Compound  Space group  Case  experimental value  Theory  Remark  Result
breithauptite (nickel monoantimonide)  P6₃/mmc  (10-10) slab, 10.2 Å thick film  -  GGA-PBEsol  -  workfunction 4.52 eV
ordered GaSe₀.₇₅S₀.₂₅  Cm  2D form, 4-layer slab  -  DFT-LDA  doubtful  ionisation energy 5.16 eV
TiNi2Al  Fm-3m  neutral Al vacancy, 32-atom cell  -  GGA-PBE  -  avg. 1NN radial relaxation around the defect (+ outward, − inward) -0.004 Å; largest atomic shift in the host crystal 0.039 Å
ordered W₀.₂₅Mo₀.₇₅N  P-6m2  substitutional S impurity at the N site (next to 3 Mo and 3 W), x_S = 6.25%  -  GGA-PBE  -  electronic density of states near the Fermi level (within about 0.4 eV) 0.429 states/eV per atom
Ti₂PBr  P-6m2  (11-20) slab, 10.1 Å thick film  -  vdW-DF2  doubtful: it includes the strain energy of another functional's geometry  γ_surf 0.92 J/m2
alpha-vanadia  Pmmn  (0 1 0) slab, 17.3 Å thick film  V2O5 (Pmmn): electron affinity = 6.46 eV  HSE  -  electron affinity (EA) 5.24 eV
CuAl  -  (110)-oriented film, ≈8 Å thick, Al → In substitution at the outermost Al sites  -  GGA-PBEsol  -  workfunction 4.13 eV
PdPtFe₂  Pmmm  -  -  GGA-PBEsol  -  volume per atom 13.3 Å³/atom
ordered Hg₀.₅Zn₀.₅Se₀.₅Te₀.₅  P3m1  (11-20) slab, 12.9 Å thick film  -  SCAN  -  ionisation energy 5.49 eV
β-sodium metaaluminate  -  (0 1 0) slab, 7.1 Å thick film  -  GGA-PBEsol  -  theoretical minimum direct band gap 2.981 eV
Al₅GaP₆  Cm  neutral P vacancy (site 5 of 6), 36 atoms per supercell, pure elements as reference  -  rSCAN  doubtful: it includes the strain energy of another functional's geometry  E_form 4.63 eV
Janus SnSSe  P3m1  2D form, 5-layer slab  SnSSe (alloy, P-3m1): band gap = 1.59 eV (nanostructure, diffuse reflectance)  revPBE+D3(BJ)  -  theoretical E_gap 0.23 eV